Simulation summary

Formula	Space group	Case	Theory	Remark	Result	measured
NbAg4	I4/m	biaxial ε_∥ = -1%, (001) plane	PET-OMAD-S (machine-learned potential)	-	frequency of the lowest Γ-point optical mode (negative values denote imaginary frequencies) 120.4 cm⁻¹	-
D019 Zr3Al	-	-	HSE06	-	frequency of the lowest Γ-point optical mode (negative values denote imaginary frequencies) 110.6 cm⁻¹	-
BrF5	Cmc21	at 3 GPa	r²SCAN+D3(BJ)	-	frequency of the lowest Γ-point optical mode (negative values denote imaginary frequencies) -53.13 cm⁻¹	-
TiCo2Al2	I4/mmm	at 4 GPa	PBEsol	-	DOS within ~0.2 eV of E_F 0.837 states/eV per atom; DOS spin polarization near E_F -18.77 %; largest local magnetic moment (spin contribution) 1.293 Bohr magnetons	-
BaCdPH	P63mc	-	rev-vdW-DF2	-	frequency of the lowest Γ-point optical mode (negative values denote imaginary frequencies) 56.58 cm⁻¹	-
SrRu2Ge2	I4/mmm	-	vdW-DF2	-	theoretical electronic band gap 0.0 eV	-
wurtzite BeS	P63mc	+1.5% biaxial strain in the (11-20) plane	PBEsol	without LO-TO splitting	top zone-centre optical mode 592 cm⁻¹	-
La2SeO5	Aem2	at 8 GPa	rev-vdW-DF2	-	theoretical minimum direct band gap 3.049 eV	-
ordered WTe1.5Se0.5	Cm	-	rVV10	doubtful	hole effective mass m_h* harmonically averaged over directions 1.239 m₀	-
Mg6Ir2Cu	P-3m1	-	PET-OMAD-S (machine-learned potential)	-	frequency of the lowest Γ-point optical mode (negative values denote imaginary frequencies) 47.63 cm⁻¹	-
AlRhF6	R-3	-	MACE-MPA-0+D3(BJ) (machine-learned potential)	-	cell volume per atom 11 Å^3/atom	-
Ta2Al	P63/mmc	-	rev-vdW-DF2	-	DOS within ~0.2 eV of E_F 0.654 states/eV per atom	-
Ag2HfCl6	R-3	-	PBEsol	-	conduction-band effective mass 1.26 m₀	-
magnesium nitride	R-3c	-	LDA	-	formation energy per atom -1.0 eV per atom	Mg3N2 (Ia-3): formation enthalpy -461.2 kJ/mol, or -0.956 eV/atom (298 K)
MgPt5	Cmmm	+1.5% [100] uniaxial strain	EAM (force field)	-	energy relative to the unstrained structure 1.040 meV per atom; axial stress under uniaxial loading (tensile positive) 1.409 GPa	-
PtNiTe4	P2/m	-	PBEsol+DMFT	-	largest local d moment surviving at long times in the paramagnet 0.111 Bohr magnetons; maximum instantaneous local moment of a d shell 1.015 Bohr magnetons; quasiparticle mass enhancement factor m*/m_b 1.113	-
Zr3ScAg4Ga4	C2/m	-	PBEsol	-	theoretical electronic band gap 0.0 eV	-
SnSe	P3m1	-2.4% biaxial strain in the (0001) plane	HSE06	doubtful	theoretical minimum direct band gap 1.935 eV	unstrained SnSe (orthorhombic layered Pmcn, Pnma): smallest direct gap 1.05 eV (300 K, polarised white-light reflection/transmission)
Ta2W2Mo	I4mm	-	optB88-vdW	doubtful: it includes the strain energy of another functional's geometry	formation energy per atom -0.1 eV per atom	-
Nb4Mo3Pt	Pmmm	+4.5% biaxial strain parallel to (001), zero out-of-plane strain	MACE-MPA-0 (machine-learned potential)	-	frequency of the lowest Γ-point optical mode (negative values denote imaginary frequencies) 52.87 cm⁻¹	-
Ge3Si2C	P3m1	+2.4% biaxial strain in the (11-20) plane, other dimensions held	GFN1-xTB (tight binding)	-	DOS within ~0.2 eV of E_F 0.148 states/eV per atom; energy relative to the unstrained structure 13.40 meV per atom; avg. in-plane stress (+ = tension) 4.231 GPa	-
Co4Ni3Pt3Cu2	I4/mmm	-	r2SCAN	-	density ρ 12.85 g/cm³; ⟨d_NN⟩ 2.547 Å; cell parameter a 3.635 Å; cell parameter along the c axis 21.98 Å; mean nearest-neighbour (NN) distance of platinum for a coordination number of 12 2.577 Å; mean nearest-neighbour (NN) distance of nickel for a coordination number of 12 2.577 Å	-
ordered ScSe0.5S0.5	R-3m	-	WC	-	DOS within ~0.2 eV of E_F 0.513 states/eV per atom; average electron speed at the Fermi level 3.974 10⁵ m/s	-
aluminum niobate	Pnc2	-	SevenNet-l3i5 (machine-learned potential)	without LO-TO splitting	top zone-centre optical mode 836 cm⁻¹	-
Ga4AlAs3Sb2	R3m	-	PET-MAD-S 1.6 (machine-learned potential)	without LO-TO splitting	top zone-centre optical mode 371 cm⁻¹	-
ε-iron monosilicide	P213	biaxial ε_∥ = +1%, (001) plane	r2SCAN	-	energy relative to the unstrained structure 3.124 meV per atom; avg. in-plane stress (+ = tension) 4.732 GPa	-
zirconium digermanide	Fddd	keeping the TaGe2 lattice	HSE06	without LO-TO splitting	top zone-centre optical mode 336 cm⁻¹	-
silver tetraiodozincate	I-4	-	PBEsol	-	cell volume per atom 34 Å^3/atom	-
Ag2HgSiSe4	I-42m	-	PBEsol	-	frequency of the lowest Γ-point optical mode (negative values denote imaginary frequencies) 18.13 cm⁻¹	-
TaPd2	Immm	-	WC	-	DOS within ~0.2 eV of E_F 0.590 states/eV per atom; average electron speed at the Fermi level 5.165 10⁵ m/s	-
Mg3ZrRh4	P4/mmm	-	PBEsol	-	incompressibility 143 GPa	-
In2GaTe2Se	P-3m1	biaxial ε_∥ = +1.5%, (11-20) plane	optPBE-vdW	-	energy relative to the unstrained structure 2.110 meV per atom; avg. in-plane stress (+ = tension) 0.921 GPa	-